{"formula": "AuNiSn₈", "sg": "C222", "case": "(001)-plane biaxial strain: +1%", "xc": "PBE", "electronic density of states near the Fermi level (within about 0.2 eV) [states/eV per atom]": 0.456, "⟨σ∥⟩ (tension positive) [GPa]": 0.912}
{"formula": "CaMg₂N₂", "sg": "P3̄m1", "xc": "HSE06@PBE", "calculated minimum vertical band gap [eV]": 3.270, "experiment": "band gap 3.25 eV (powder, optical reflectance)"}
{"formula": "NbWMo", "sg": "P3m1", "case": "-1% biaxial strain in the (0001) plane", "xc": "SCAN", "mean magnitude of the group velocity on the Fermi surface [10⁵ m/s]": 7.910, "E_strained − E_unstrained [meV atom⁻¹]": 3.091, "⟨σ∥⟩ (tension positive) [GPa]": -3.005}
{"formula": "HgTe₄Zn₃", "sg": "P3m1", "xc": "PBE+D3", "formation enthalpy [eV atom⁻¹]": -0.34}
{"formula": "AlGaP₂", "sg": "P3m1", "case": "under 0.5 GPa pressure", "xc": "PBE", "relative change in volume ΔV/V0 [%]": -0.614}
{"formula": "Fe₈Nb₆Ni₈Si₇", "sg": "Fm3̄m", "xc": "PBE", "volume per atom [Å³/atom]": 12.3}
{"formula": "Ag2Cd", "sg": "I4/mmm", "case": "+1.5% biaxial strain in the (001) plane, other dimensions held", "xc": "PBEsol", "softest optical mode frequency at q = 0 (negative if unstable) [cm^-1]": 115.9}
{"formula": "O₅Ta₂", "sg": "Pmmn", "case": "(001)-plane biaxial strain: -1.2%", "xc": "PBEsol", "volume per atom [Å³/atom]": 13.6, "experiment": "unstrained O5Ta2 (Pmmm): volume 12.73 Å³/atom (diffraction)"}
{"formula": "alpha-IrNa₂O₃", "case": "[010] axis strained uniaxially by +1.2%", "xc": "PBEsol", "total magnetic moment per atom [μ_B/atom]": 0.16}
{"formula": "BiNaO₆Zr₂", "sg": "R3", "case": "(101̄0)-plane biaxial strain: -2%", "xc": "r²SCAN", "remark": "without LO-TO splitting", "top zone-centre optical mode [cm^-1]": 789}
{"formula": "CdMgO₄Zn₂", "sg": "P3m1", "case": "(0001)-plane biaxial strain: -1%", "xc": "PBE", "volume per atom [Å³/atom]": 13.3}
{"formula": "Pb2HfTiO6", "sg": "R3m", "xc": "PBE+U", "calculated bandgap energy [eV]": 2.87}
{"formula": "B2 TiCo", "sg": "Pm-3m", "xc": "BLYP", "volume per atom [Å³/atom]": 13.7}
{"formula": "GeSiTiZr", "sg": "Pm", "case": "under 6 GPa pressure", "xc": "PBE", "volume per atom [Å³/atom]": 16.5}
{"formula": "W2Mo2S7Se", "sg": "P3m1", "xc": "GFN1-xTB (tight binding)", "remark": "doubtful: it relaxed to a cell whose proportions differ from the given one's by over 8%; without LO-TO splitting", "top zone-centre optical mode [cm^-1]": 444}
{"formula": "O₈Si₃Sn", "sg": "R3m", "xc": "SevenNet-0 (machine-learned potential)", "remark": "without LO-TO splitting", "top zone-centre optical mode [cm^-1]": 1184}
{"formula": "MoP", "sg": "P6₃/mmc", "case": "(0001)-plane biaxial strain: +2%", "xc": "LDA", "remark": "without LO-TO splitting", "top zone-centre optical mode [cm^-1]": 457, "experiment": "unstrained MoP (P-6m2): highest zone-centre phonon 409 cm⁻¹ (single crystal, Raman at room temperature)"}
{"formula": "Cd3ZnSe4", "sg": "P3m1", "xc": "PET-OMAD-S+D3(BJ) (machine-learned potential)", "volume per atom [Å³/atom]": 25.8}
{"formula": "stishovite (SiO2)", "sg": "P42/mnm", "xc": "LDA", "volume per atom [Å³/atom]": 7.7, "experiment": "volume 7.79 Å³/atom (diffraction)"}
{"formula": "ClKO₄", "sg": "F4̄3m", "case": "under 1.5 GPa pressure", "xc": "PBE+D3", "volume per atom [Å³/atom]": 16.8, "experiment": "ClKO4 (F-43m) at ambient pressure: volume 17.37 Å³/atom (diffraction)"}
{"formula": "W2S3Se", "case": "sheet", "xc": "GFN1-xTB (tight binding)", "calculated minimum vertical band gap [eV]": 2.141}
{"formula": "AsBaCa₂P", "sg": "P4mm", "xc": "PBEsol", "incompressibility [GPa]": 30}
{"formula": "Ge₄Ni₃Pt", "sg": "R3", "xc": "PBE", "remark": "doubtful: it includes the strain energy of another functional's geometry", "formation enthalpy [eV atom⁻¹]": -0.15}
{"formula": "CoNi3Al8", "sg": "P4/mmm", "xc": "PBE", "remark": "doubtful: it includes the strain energy of another functional's geometry", "formation enthalpy [eV atom⁻¹]": -0.39}
{"formula": "Cd₂MnO₆Ti", "sg": "P4/mmm", "xc": "r²SCAN", "remark": "doubtful: it includes the strain energy of another functional's geometry", "formation enthalpy [eV atom⁻¹]": -1.95}
{"formula": "Ag₂AlCo", "sg": "P3m1", "case": "ferromagnetic", "xc": "PBEsol", "electronic density of states near the Fermi level (within about 0.4 eV) [states/eV per atom]": 0.696, "spin polarisation near the Fermi level [%]": -42.59, "maximum site-projected spin moment [Bohr magnetons]": 1.244}
{"formula": "ILiO₄", "sg": "I4₁/a", "xc": "PBE", "⟨dNN⟩ [Å]": 1.843, "lattice parameter a [Å]": 4.711}
{"formula": "AlCoMoTi", "sg": "F4̄3m", "xc": "PBE", "volume per atom [Å³/atom]": 14.5}
{"formula": "AlB2-type B₂Hf", "sg": "P6/mmm", "case": "under 8 GPa pressure", "xc": "MS2", "volume per atom [Å³/atom]": 9.5, "experiment": "B2Hf (P6/mmm) at ambient pressure: volume 9.90 Å³/atom (diffraction)"}
{"formula": "AsGa₂In₂P₃", "sg": "R3m", "case": "(0001)-plane biaxial strain: -1.5%", "xc": "GFN1-xTB (tight binding)", "E_strained − E_unstrained [meV atom⁻¹]": 4.370, "⟨σ∥⟩ (tension positive) [GPa]": -1.966}
{"formula": "NbP", "sg": "I4₁md", "case": "(001)-plane biaxial strain: -0.5%", "xc": "PBEsol", "softest optical mode frequency at q = 0 (negative if unstable) [cm^-1]": 186.5}
{"formula": "O₆PbSnSr₂", "sg": "C2/m", "case": "(001)-plane biaxial strain: +3%", "xc": "optB88-vdW", "volume per atom [Å³/atom]": 15.3}